Computed values

When GaAlB2N4 in P3m1, trigonal is calculated with rev-vdW-DF2, the cell volume per atom is 11 A^3/atom.

When La2S2Te in I4/mmm, tetragonal is calculated with GGA-PBEsol (remark: doubtful), the ε_∞ (isotropic average) is 9.427 and the long-wavelength refractive index n_∞ averaged over polarisation directions is 3.070.

We ran PET-OMAD-S (machine-learned potential) on rock-salt niobium(IV) carbide in Fm-3m, cubic and found that its polycrystalline shear modulus in the Voigt-Reuss-Hill approximation is 133.2 GPa, its Hill Young's modulus E_H is 342.2 GPa, its stiffness matrix element C11 is 535.1 GPa, its stiffness matrix element C12 is 129.6 GPa, its stiffness matrix element C44 is 99.93 GPa and its VRH Poisson's ratio is 0.284. As measured, NbC (Fm-3m) has a shear modulus of 188 GPa (B1, 300 K), a Young's modulus of 580 GPa, a C11 of 620 GPa (rock salt, single crystal), a C12 of 200 GPa (rock salt, single crystal), a C44 of 150 GPa (rock salt, single crystal) and a Poisson's ratio of 0.21 (fcc).

When GaInBAs3 in P63mc, hexagonal is calculated with PBE+D3(BJ), the cell volume per atom is 19 A^3/atom.

We ran GGA-PBEsol on TaNbN2 in C2/m (-3% biaxial strain in the (001) plane) and found that its a-axis lattice constant is 11.82 Å, its b-axis lattice constant is 2.861 Å, its c-axis length is 5.180 Å, its ρ_calc is 12.51 g cm⁻³, its average distance from each atom to its closest neighbor is 2.135 Å and its shortest bond length from N to its first coordination sphere is 2.128 Å.

We ran GGA-PBE on Nb5C6 in P63/mcm, hexagonal and found that its ρ_calc is 6.766 g cm⁻³, its average distance from each atom to its closest neighbor is 2.208 Å, its a-axis lattice constant is 5.502 Å, its c-axis length is 10.05 Å and its average C-site bond length (5 nearest neighbors) is 2.212 Å.

We ran HSE06@PBE on A-type Y2O3 in P-3m1 and found that its calculated band-gap energy is 6.0 eV. In the lab, Y2O3 (Ia-3) shows a band gap of 5.8 eV.

We ran PET-OMat-S (machine-learned potential) on Al2Rh in P4/mmm, tetragonal (remark: without LO-TO splitting) and found that its highest Γ-point phonon frequency is 361 cm⁻¹.

When InGaP2 in P3m1, trigonal (-3% (0001) biaxial strain) is calculated with GFN1-xTB (tight binding) (remark: without LO-TO splitting), the highest Γ-point phonon frequency is 386 cm⁻¹. When unstrained InGaP2 (alloy, F-43m) is measured, the highest zone-centre phonon is 372 cm⁻¹ (infrared transmission).

When Ta2Nb4AsP5 in Cm, monoclinic is calculated with PET-MAD-S 1.6 (machine-learned potential), the compression modulus is 167 GPa.

When Ge3Si5 in Amm2, orthorhombic (ε_[010] = -2.4%, uniaxial) is calculated with GFN1-xTB (tight binding) (remark: without LO-TO splitting), the highest Γ-point phonon frequency is 437 cm⁻¹.

We ran r²SCAN+rVV10 on CsCl-type LaCd in Pm-3m, cubic and found that its calculated band-gap energy is 0.0 eV.

We ran GGA-PBEsol on ZrRu3C in Pm-3m, cubic (pressurized to 4 GPa) and found that its minimum optical phonon frequency ω_min at the Γ point (imaginary modes negative) is 167.7 cm⁻¹.

We ran GGA-PBEsol on 2H-carborundum in P63mc, hexagonal (wurtzite-type initial configuration) and found that its ρ_calc is 3.221 g cm⁻³, its average distance from each atom to its closest neighbor is 1.883 Å, its a-axis lattice constant is 3.075 Å, its c-axis length is 5.047 Å and its minimum nearest-neighbour distance for Si is 1.883 Å. Experiment gives it a density of 3.2 g/cm³ (2H wurtzite, single crystal, X-ray density, X-ray diffraction) and a = 3.08, c = 5.05 Å (2H (wurtzite)).

When SnGe4Si in P3m1 (-1.5% biaxial strain in the (11-20) plane) is calculated with GGA-PBE, the cell volume per atom is 25 A^3/atom.

We ran LDA on Nb3TiO8 in Cmmm (-3% uniaxial strain along [010]) and found that its density of electronic states g(E) within roughly 0.4 eV on either side of the Fermi level is 0.582 states/eV per atom.

We ran r²SCAN on Sr2Cu3O4Cl2 in I4/mmm and found that its density of electronic states g(E) within roughly 0.4 eV on either side of the Fermi level is 0.165 states/eV per atom, its degree of spin polarisation around E_F is 11.38 % and its maximum site-projected spin moment is 0.657 μB. In experiments on it, the ordered moment is 0.4 μB (single crystal, for Cu, 10 K, neutron diffraction).

We ran r²SCAN on hafnium titanate in Pc, monoclinic (ε_[001] = +1.5%, uniaxial) and found that its longest Hf–X distance (X = first-shell neighbor) is 2.395 Å and its average lateral strain is -0.367 %.

We ran WC on MgZnO2 in P-6m2, hexagonal (-1% (10-10) biaxial strain) and found that its calculated smallest valence-to-conduction band gap at the same k-point is 2.046 eV. In the lab, MgZnO2 (alloy, P63mc) shows a band gap of 4.5 eV (film).

We ran GGA-PBEsol on Ni10Zn3Si3 in Amm2, orthorhombic and found that its a-axis lattice constant is 7.365 Å, its b-axis lattice constant is 6.361 Å, its c-axis length is 7.463 Å, its ρ_calc is 8.239 g cm⁻³, its average distance from each atom to its closest neighbor is 2.348 Å and its shortest bond length from Ni to its first coordination sphere is 2.279 Å.

We ran PET-OMat-S (machine-learned potential) on corundum-type In2O3 in R-3c (+1% biaxial strain in the (0001) plane) and found that its cell volume per atom is 13 A^3/atom. Experiment gives unstrained In2O3 (R-3c) a volume of 12.61 Å³/atom (diffraction).

We ran GGA-PBE on Au2CuIn3Sn6 in Cm, monoclinic and found that its E_form is 0.0 eV atom⁻¹.

When MnP-type nickel monosilicide (+1.5% (001) biaxial strain) is calculated with GGA-PBEsol, the density of electronic states g(E) within roughly 0.2 eV on either side of the Fermi level is 0.253 states/eV per atom, the energy relative to the unstrained structure is 4.830 meV/atom and the ⟨σ_∥⟩ (tension positive) is 4.290 GPa.

When Se in P3221 is calculated with LDA, the calculated smallest valence-to-conduction band gap at the same k-point is 1.009 eV. Experimentally, Se (β, P21/c) has a band gap of 1.74 eV.